Calculated properties

Formula; Space group; System; Method; Result; lab value
AlCuScSe₂Te₂; C2; -; PET-MAD-S 1.6 (machine-learned potential); formation energy per atom -0.78 eV/atom; -
B2 SrTe; -; -; r²SCAN; cell volume per atom 34.0 Å3/atom; -
RbLaS2; R-3m; -; GW (G₀W₀@PBEsol); calculated lowest direct bandgap 3.999 eV; -
S₂SeSn₅Te₂; R3̄m; +0.8% (0001) biaxial strain; PBEsol; cell volume per atom 27.2 Å3/atom; -
Al₂CaS₄; I422; -; r²SCAN; cell volume per atom 22.0 Å3/atom; -
Sb₂Te₃; P3̄m1; uniaxial strain ε = +1% along [11̄00]; HSE06+D3; cell volume per atom 33.1 Å3/atom; unstrained Sb2Te3 (R-3m): volume = 31.24 Å³/atom (diffraction)
Re₃Sb₂V₃; R32; -; PBEsol; formation energy per atom 0.07 eV/atom; -
Zr4Si2CN; P-3m1; on the lattice of Ti4Si2CN; HSE06; "DOS within ~0.2 eV of EF 0.252 states/eV per atom; VRH shear modulus G 171.6 GPa; modulus of elasticity (Hill average) 450.4 GPa; elastic tensor component C11 533.5 GPa; elastic tensor component C12 286.2 GPa; elastic tensor component C13 341.4 GPa"; -
Ba₂CuFeO₃S; P4/nmm; -2.4% (100) biaxial strain; LDA; "DOS within ~0.4 eV of EF 0.383 states/eV per atom; spin polarisation near the Fermi level -61.00 %; maximum local spin moment 3.455 μB"; -
FeOSe; P2₁/c; at 15 GPa; r²SCAN; calculated lowest direct bandgap 1.265 eV; -
Pb4SO3; P-43m; on the lattice of Ba4SO3; MS-B86bl; calculated Eg 0.34 eV; -
CdPb₅Se₈Sn₂; Cm; -; LDA; hole conductivity effective mass (directional harmonic mean) 0.241 m_0; -
In3Al2N2P3; R3m; -3% biaxial strain in the (0001) plane; GAM; "E(ε) − E(0) 21.51 meV per atom; avg. in-plane stress (+ = tension) -5.995 GPa"; -
GeIn₄STe₆; P3̄m1; -1% (0001) biaxial strain; rev-vdW-DF2; "DOS within ~0.4 eV of EF 0.400 states/eV per atom; E(ε) − E(0) 1.041 meV per atom; avg. in-plane stress (+ = tension) -0.564 GPa"; -
zinc-blende CdSe; F-43m; +2.4% biaxial strain in the (110) plane, other dimensions held; r²SCAN; calculated Eg 0.85 eV; unstrained CdSe (sphalerite, F-43m): band gap = 1.7 eV (300 K, direct)
Ga₄MnRu₃; P4/mmm; -; HSE06; net magnetization 0.53 μB/atom; -